| Compound | Symmetry | Case | Theory | Result | measured |
|---|---|---|---|---|---|
| barium strontium tin oxide (BaSr$_{2}$Sn$_{3}$O$_{9}$) | P4/mmm | -3% biaxial strain in the (001) plane | rigid-ion Morse (force field) | volume per atom 13.1 Å^3/atom | - |
| CoNiGeSi | P21 | +2% biaxial strain in the (001) plane | PET-OMat-S (machine-learned potential) | strain energy 6.518 meV per atom; mean in-plane stress (negative in compression) 4.262 GPa | - |
| ordered Ga$_{0.5}$Al$_{0.5}$N | Pmc2$_{1}$ | -3% uniaxial strain along [010], other dimensions held | r2SCAN | lowest zone-centre optic mode frequency (negative when imaginary) 149.8 cm^-1; mean electronic dielectric constant ε$_{∞}$ 4.697; zero-frequency electronic refractive index (directional average) 2.167 | Ga0.5Al0.5N (alloy, P63mc): electronic permittivity = 4.4 (film, in the basal plane, infrared ellipsometry) |
| niobium tungsten oxide (NbWO$_{4}$) | Cmmm | +6.75% shear strain between [001] and [100] | PBEsol | strain energy 21.72 meV per atom; τ 9.022 GPa | - |